Relaxed structures from a DFT study of O on Se's site in PbSe (Fm-3m)

They can include metastable forms and reference structures, such as a clean host or a free molecule. Learned potentials proposed many of the starting structures, and made any amorphous part.

A periodic cell (OPb27Se26), relaxed in r2SCAN+rVV10 with forces of up to 0.11 eV/Å left:
54
Lattice="9.2109 0 -9.2109 0 9.2109 -9.2109 9.2109 9.2109 0" pbc="T T T"
Se 9.267 9.19 -15.294
Pb 14.94 12.356 -15.334
Pb 12.292 15.035 -15.341
Se 15.414 15.384 -15.28
O 12.702 12.767 -14.926
Pb 12.296 12.353 -12.686
Pb 6.136 6.192 -12.283
Pb 12.236 6.181 -12.282
Pb 9.176 9.223 -12.33
Pb 15.308 9.215 -12.322
Se 9.272 6.167 -12.225
Se 12.353 9.227 -12.245
Se 6.206 9.251 -12.221
Se 9.277 12.313 -12.235
Se 15.405 12.324 -12.23
Se 12.359 15.38 -12.224
Pb 12.232 9.179 -9.277
Pb 9.146 12.268 -9.28
Pb 15.268 12.278 -9.272
Pb 12.235 15.306 -9.262
Pb 9.177 6.115 -9.241
Se 12.346 6.126 -9.156
Pb 15.313 6.141 -9.248
Se 6.201 6.165 -9.153
Se 3.132 9.184 -9.159
Pb 6.09 9.22 -9.246
Se 9.269 9.209 -9.155
Se 12.334 12.27 -9.168
Se 9.273 15.359 -9.151
Se 9.272 3.075 -9.148
Se 15.412 9.23 -9.148
Se 6.196 12.312 -9.148
Pb 12.177 12.181 -6.254
Pb 9.121 3.044 -6.185
Pb 6.136 6.176 -6.184
Pb 3.01 9.113 -6.2
Pb 9.143 9.176 -6.187
Pb 15.28 9.19 -6.188
Pb 9.157 15.312 -6.185
Se 6.279 3.091 -6.093
Se 9.27 6.128 -6.078
Se 3.134 6.257 -6.076
Se 6.18 9.231 -6.073
Se 12.338 9.213 -6.088
Se 9.255 12.273 -6.093
Pb 6.137 3.082 -3.078
Pb 9.171 6.143 -3.105
Pb 12.234 9.188 -3.141
Pb 9.144 12.281 -3.146
Se 6.198 6.168 -3.016
Se 9.277 9.233 -3.014
Se 3.121 3.091 -2.939
Pb 3.023 3.041 -0.079
Pb 9.164 9.205 -0.047

A periodic cell (OPb27Se26, charge +2), relaxed in r2SCAN+rVV10 with forces of up to 0.13 eV/Å left:
54
Lattice="9.2109 0 -9.2109 0 9.2109 -9.2109 9.2109 9.2109 0" pbc="T T T"
O 13.955 14.079 -15.432
Se 9.174 9.171 -15.346
Se 15.386 15.254 -15.289
Se 9.206 6.113 -12.275
Se 6.139 9.204 -12.254
Pb 9.162 9.155 -12.299
Se 12.288 9.216 -12.284
Pb 15.324 9.169 -12.262
Se 9.22 12.256 -12.286
Se 15.345 12.267 -12.26
Se 12.285 15.352 -12.303
Pb 12.239 18.371 -12.265
Pb 6.13 6.127 -12.21
Pb 12.247 6.171 -12.237
Pb 6.182 12.247 -12.208
Pb 18.362 12.239 -12.246
Pb 12.287 12.272 -12.167
Pb 9.145 6.108 -9.268
Pb 12.221 9.161 -9.283
Pb 9.132 12.226 -9.276
Se 12.28 12.278 -9.279
Pb 12.23 15.371 -9.308
Se 9.204 3.032 -9.219
Se 6.106 6.092 -9.151
Se 12.238 6.147 -9.211
Pb 15.299 6.107 -9.225
Se 3.041 9.202 -9.21
Pb 6.1 9.16 -9.228
Se 9.194 9.179 -9.197
Se 15.321 9.176 -9.172
Se 6.122 12.231 -9.176
Pb 15.36 12.243 -9.246
Se 9.181 15.306 -9.198
Pb 9.069 2.976 -6.154
Se 3.006 6.194 -6.151
Pb 12.055 6.256 -6.159
Pb 2.971 9.051 -6.178
Pb 9.091 9.135 -6.165
Pb 15.279 9.225 -6.155
Pb 12.224 12.187 -6.157
Pb 9.289 15.248 -6.185
Se 6.216 3.002 -6.123
Se 9.056 6.107 -6.128
Pb 6.12 6.152 -6.117
Se 6.091 9.153 -6.102
Se 12.283 9.222 -6.138
Pb 6.267 12.172 -6.121
Se 9.301 12.245 -6.145
Pb 9.171 6.118 -3.054
Se 9.218 9.194 -3.073
Se 3.064 3.072 -3.024
Se 6.137 6.114 -3.022
Pb 3.049 3.067 -0.136
Pb 9.138 9.155 -0.032

A periodic cell (OPb64Se63), relaxed in r2SCAN+rVV10:
128
Lattice="-12.2813 0 12.2813 0 12.2813 12.2813 -12.2813 12.2813 0" pbc="T T T"
Pb -6.126 6.139 0.021
Se -2.92 3.068 3.086
Pb -0.045 3.055 3.059
Se -6.124 6.14 3.091
Se -9.196 9.349 3.084
Pb -9.216 12.217 3.062
Se -12.273 12.266 3.087
Se -9.186 12.272 6.132
Se -12.274 15.354 6.138
Se -6.12 3.078 6.161
Pb -12.258 6.141 6.155
Se -9.188 6.142 6.156
Pb -6.126 6.143 6.154
Se -3.051 6.142 6.162
Pb -15.334 9.212 6.161
Se -12.259 9.216 6.16
Pb -9.189 9.23 6.164
Se -6.118 9.212 6.162
Pb -3.053 9.213 6.16
Pb -18.405 12.292 6.157
Se -15.33 12.285 6.163
Pb -12.26 12.288 6.153
Pb -6.127 12.277 6.153
Pb -15.324 15.356 6.161
Pb -12.274 18.421 6.153
Pb -15.339 6.141 9.225
Se -12.262 6.142 9.231
Pb -9.193 6.149 9.236
Se -6.12 6.142 9.229
Pb -18.401 9.21 9.227
Se -15.329 9.21 9.234
Pb -12.263 9.213 9.226
Se -9.189 9.216 9.234
Pb -6.121 9.211 9.226
Se -3.047 9.211 9.234
Se -18.401 12.284 9.232
Pb -15.333 12.279 9.23
Se -12.259 12.283 9.224
Pb -9.195 12.296 9.191
Se -6.125 12.283 9.231
Pb -3.059 12.28 9.223
Pb -18.403 15.355 9.237
Se -15.329 15.353 9.234
Pb -12.257 15.35 9.188
Se -9.193 15.354 9.2
Pb -6.172 15.352 9.208
Pb -15.337 18.423 9.226
Se -12.26 18.418 9.229
Pb -9.194 18.382 9.21
Pb -12.265 21.488 9.222
Se -9.197 3.066 9.362
Pb -9.224 3.051 12.236
Pb -9.217 15.336 12.209
Se -12.279 3.067 12.282
Se -15.331 6.141 12.302
Pb -12.264 6.134 12.3
Se -9.189 6.115 12.292
Se -18.404 9.213 12.302
Pb -15.338 9.213 12.3
Se -12.262 9.2 12.301
Pb -9.195 9.18 12.311
Se -6.124 9.211 12.301
Se -21.477 12.263 12.286
Pb -18.411 12.285 12.301
Se -15.339 12.284 12.306
Pb -12.271 12.274 12.293
Se -9.195 12.27 12.292
Pb -6.134 12.28 12.295
Se -3.056 12.278 12.302
Se -12.274 15.348 12.287
Se -18.427 15.353 12.29
Pb -15.377 15.351 12.307
Se -6.126 15.351 12.309
Pb -18.412 18.418 12.288
Se -15.334 18.418 12.303
Pb -12.269 18.411 12.294
Se -9.191 18.416 12.312
Pb -15.341 21.487 12.299
Se -12.265 21.482 12.297
Pb -12.278 24.55 12.286
Pb -12.352 15.338 15.348
Se -12.268 6.118 15.375
Pb -15.324 6.153 15.37
Pb -18.395 9.231 15.371
Se -15.326 9.217 15.374
Pb -12.25 9.184 15.367
Se -9.186 9.183 15.373
Pb -9.211 12.203 15.35
Se -18.427 12.275 15.375
Pb -15.37 12.297 15.368
Se -12.269 12.269 15.367
Se -6.126 12.29 15.371
Pb -18.79 15.407 15.405
Se -15.364 15.355 15.37
Se -9.154 15.388 15.405
Pb -6.172 15.351 15.362
Pb -21.437 18.065 15.404
Se -18.393 18.435 15.376
Pb -15.35 18.385 15.369
Se -12.249 18.42 15.369
Pb -9.199 18.38 15.362
Pb -18.444 21.485 15.37
Se -15.337 21.49 15.373
Pb -12.302 21.481 15.367
Pb -15.35 24.529 15.368
O -21.063 15.781 15.778
Pb -21.437 15.405 18.052
Se -12.258 9.214 18.437
Se -15.331 12.285 18.439
Pb -12.265 12.284 18.43
Se -9.19 12.289 18.434
Se -18.394 15.363 18.447
Pb -15.352 15.355 18.394
Se -12.254 15.352 18.438
Pb -9.201 15.352 18.389
Se -21.467 18.434 18.448
Se -15.328 18.425 18.442
Pb -21.471 21.485 18.396
Se -18.399 21.5 18.443
Pb -18.386 18.446 18.456
Se -12.263 12.278 21.508
Pb -12.307 15.35 21.488
Se -15.341 15.353 21.505
Se -18.402 18.422 21.515
Se -21.471 21.488 21.504
Pb -21.477 24.528 21.492
Pb -15.355 15.35 24.538
Pb -21.477 21.478 24.54

A periodic cell (OPb27Se26), relaxed in HSE06:
54
Lattice="9.2109 0 -9.2109 0 9.2109 -9.2109 9.2109 9.2109 0" pbc="T T T"
Se 9.268 9.18 -15.291
Pb 14.942 12.367 -15.321
Pb 12.298 15.045 -15.333
Se 15.408 15.382 -15.279
O 12.726 12.797 -14.904
Pb 12.309 12.368 -12.687
Pb 6.133 6.188 -12.286
Pb 12.235 6.179 -12.283
Pb 9.178 9.221 -12.331
Se 9.275 6.163 -12.222
Se 12.351 9.222 -12.241
Se 6.208 9.25 -12.216
Se 9.271 12.312 -12.222
Se 15.411 12.318 -12.226
Se 12.357 15.38 -12.227
Pb 12.227 9.182 -9.275
Pb 9.144 12.266 -9.277
Pb 15.266 12.275 -9.27
Pb 12.231 15.309 -9.263
Se 9.272 3.075 -9.154
Pb 9.175 6.117 -9.244
Se 12.35 6.13 -9.154
Se 6.203 6.163 -9.152
Se 3.134 9.177 -9.158
Pb 6.089 9.219 -9.243
Se 9.275 9.209 -9.151
Se 15.41 9.232 -9.153
Se 6.204 12.311 -9.156
Se 9.271 15.358 -9.154
Se 12.336 12.269 -9.127
Pb 9.083 3.041 -6.193
Pb 6.136 6.177 -6.185
Pb 3.005 9.086 -6.204
Pb 9.145 9.182 -6.193
Pb 15.279 9.193 -6.194
Pb 12.175 12.175 -6.248
Pb 9.156 15.31 -6.188
Se 6.277 3.081 -6.105
Se 9.272 6.134 -6.075
Se 3.133 6.27 -6.08
Se 6.186 9.223 -6.074
Se 12.348 9.246 -6.076
Se 9.297 12.272 -6.09
Pb 9.148 12.277 -3.153
Pb 6.132 3.083 -3.078
Pb 9.163 6.14 -3.11
Pb 6.088 9.205 -3.121
Pb 12.227 9.193 -3.141
Se 6.199 6.163 -3.014
Se 9.274 9.233 -3.016
Se 3.108 3.079 -2.939
Pb 3.014 3.039 -0.122
Pb 6.097 6.138 -0.046
Pb 9.16 9.206 -0.049

A periodic cell (OPb27Se26, charge +2), relaxed in HSE06 with forces of up to 0.12 eV/Å left:
54
Lattice="9.2109 0 -9.2109 0 9.2109 -9.2109 9.2109 9.2109 0" pbc="T T T"
O 13.941 14.062 -15.434
Se 9.182 9.18 -15.338
Se 15.351 15.223 -15.287
Se 9.201 6.111 -12.267
Se 6.14 9.2 -12.258
Pb 9.153 9.155 -12.296
Se 12.288 9.216 -12.284
Pb 15.317 9.169 -12.266
Se 9.221 12.262 -12.275
Se 15.344 12.263 -12.265
Se 12.28 15.351 -12.305
Pb 12.23 18.369 -12.258
Pb 6.127 6.122 -12.209
Pb 12.236 6.178 -12.227
Pb 6.187 12.24 -12.208
Pb 18.361 12.236 -12.234
Pb 12.283 12.267 -12.112
Pb 9.145 6.11 -9.272
Pb 12.217 9.16 -9.293
Pb 9.132 12.223 -9.282
Pb 15.366 12.239 -9.26
Se 12.28 12.282 -9.26
Pb 12.226 15.375 -9.315
Se 9.213 3.034 -9.216
Se 12.24 6.145 -9.21
Se 3.055 9.203 -9.198
Pb 6.102 9.158 -9.241
Se 9.193 9.18 -9.188
Se 15.324 9.171 -9.171
Se 6.123 12.224 -9.178
Se 9.18 15.307 -9.198
Se 6.108 6.096 -9.149
Pb 12.083 6.295 -6.161
Pb 2.96 9.02 -6.18
Pb 9.089 9.131 -6.165
Pb 15.28 9.221 -6.167
Pb 12.206 12.166 -6.153
Pb 9.29 15.257 -6.189
Se 6.212 2.977 -6.127
Pb 9.034 2.971 -6.147
Se 9.077 6.115 -6.123
Se 2.987 6.197 -6.145
Pb 6.133 6.159 -6.129
Se 6.096 9.165 -6.103
Se 12.293 9.254 -6.133
Pb 6.308 12.196 -6.13
Se 9.332 12.249 -6.145
Pb 9.162 6.122 -3.052
Se 9.217 9.194 -3.07
Se 3.067 3.076 -3.036
Se 6.137 6.114 -3.022
Pb 3.051 3.064 -0.186
Pb 6.091 6.109 -0.028
Pb 9.139 9.161 -0.036

A periodic cell (OPb27Se26), relaxed in DD-RSH-CAM:
54
Lattice="9.2109 0 -9.2109 0 9.2109 -9.2109 9.2109 9.2109 0" pbc="T T T"
Se 9.264 9.177 -15.295
Pb 14.924 12.367 -15.322
Pb 12.301 15.03 -15.33
Se 15.403 15.38 -15.281
O 12.747 12.82 -14.883
Pb 12.309 12.367 -12.705
Pb 6.135 6.188 -12.284
Pb 12.239 6.177 -12.283
Pb 9.182 9.222 -12.327
Se 9.274 6.163 -12.226
Se 12.348 9.223 -12.246
Se 6.204 9.252 -12.219
Se 9.27 12.311 -12.224
Se 15.406 12.318 -12.23
Se 12.355 15.378 -12.232
Pb 12.231 9.183 -9.271
Pb 9.149 12.267 -9.273
Pb 15.268 12.276 -9.269
Pb 12.235 15.307 -9.261
Se 9.268 3.074 -9.158
Pb 9.178 6.119 -9.242
Se 12.346 6.131 -9.155
Se 6.199 6.163 -9.153
Se 3.13 9.172 -9.162
Pb 6.093 9.22 -9.239
Se 9.272 9.207 -9.153
Se 15.407 9.232 -9.157
Se 6.203 12.31 -9.158
Se 9.268 15.359 -9.156
Se 12.332 12.267 -9.129
Pb 9.09 3.04 -6.192
Pb 6.136 6.175 -6.182
Pb 3.007 9.099 -6.203
Pb 9.149 9.183 -6.19
Pb 15.281 9.192 -6.191
Pb 12.179 12.178 -6.244
Pb 9.158 15.309 -6.185
Se 6.279 3.079 -6.108
Se 9.271 6.135 -6.079
Se 3.131 6.276 -6.081
Se 6.181 9.223 -6.078
Se 12.346 9.238 -6.078
Se 9.296 12.271 -6.093
Pb 9.15 12.278 -3.151
Pb 6.133 3.083 -3.077
Pb 9.167 6.141 -3.107
Pb 6.09 9.207 -3.118
Pb 12.23 9.192 -3.139
Se 6.196 6.162 -3.017
Se 9.27 9.232 -3.019
Se 3.104 3.077 -2.937
Pb 3.015 3.038 -0.116
Pb 6.1 6.14 -0.042
Pb 9.162 9.206 -0.047

A periodic cell (OPb27Se26, charge +2), relaxed in DD-RSH-CAM:
54
Lattice="9.2109 0 -9.2109 0 9.2109 -9.2109 9.2109 9.2109 0" pbc="T T T"
O 13.95 14.074 -15.434
Se 9.183 9.183 -15.338
Se 15.346 15.218 -15.289
Se 9.203 6.109 -12.268
Se 6.14 9.203 -12.26
Pb 9.156 9.158 -12.294
Se 12.288 9.215 -12.287
Pb 15.318 9.169 -12.268
Se 9.223 12.262 -12.276
Se 15.342 12.264 -12.264
Se 12.282 15.35 -12.308
Pb 12.232 18.372 -12.261
Pb 6.128 6.123 -12.214
Pb 12.24 6.175 -12.234
Pb 6.185 12.244 -12.212
Pb 18.364 12.237 -12.239
Pb 12.284 12.267 -12.128
Pb 9.143 6.109 -9.268
Pb 12.217 9.163 -9.29
Pb 9.133 12.223 -9.279
Pb 15.362 12.241 -9.254
Se 12.276 12.281 -9.263
Pb 12.227 15.371 -9.309
Se 9.211 3.032 -9.218
Se 12.238 6.143 -9.208
Se 3.053 9.201 -9.198
Pb 6.102 9.156 -9.236
Se 9.192 9.181 -9.188
Se 15.321 9.17 -9.17
Se 6.116 12.222 -9.175
Se 9.178 15.306 -9.198
Se 6.106 6.095 -9.144
Pb 12.09 6.274 -6.16
Pb 2.964 9.036 -6.18
Pb 9.092 9.136 -6.164
Pb 15.283 9.209 -6.165
Pb 12.214 12.173 -6.152
Pb 9.279 15.262 -6.186
Se 6.218 2.975 -6.127
Pb 9.048 2.975 -6.149
Se 9.077 6.117 -6.125
Se 2.986 6.203 -6.145
Pb 6.123 6.152 -6.128
Se 6.093 9.165 -6.103
Se 12.291 9.244 -6.135
Pb 6.296 12.205 -6.131
Se 9.329 12.248 -6.146
Pb 9.164 6.122 -3.054
Se 9.217 9.194 -3.071
Se 3.066 3.075 -3.032
Se 6.139 6.115 -3.024
Pb 3.05 3.062 -0.171
Pb 6.091 6.108 -0.023
Pb 9.139 9.161 -0.037
